Calculated properties

compound; space group; case; theory; result; measured
Mg2BN2Cl; C2/c; -; optB88-vdW; volume per atom 15.2 Å^3/atom; Mg2BN2Cl (Pbca): volume = 14.26 Å³/atom (diffraction)
PdMoTi2; P4/mmm; -; MACE-MPA-0 (machine-learned potential); "C44 42.81 GPa; Voigt-Reuss-Hill Poisson ratio ν_VRH 0.346; longitudinal sound speed in the polycrystalline material 5.369 km s⁻¹; vt (polycrystal) 2.604 km s⁻¹; Debye characteristic temperature from elastic data 346.8 K"; -
ordered Cs0.5K0.5SbS0.5Se1.5; P1; -; hybrid DFT (HSE06); calculated E_gap 2.27 eV; -
Zn2MgN2; P-3m1; +2% biaxial strain in the (0001) plane, other dimensions held; PBEsol+D3; "strain energy Es 9.889 meV/atom; mean in-plane stress (negative in compression) 6.984 GPa"; -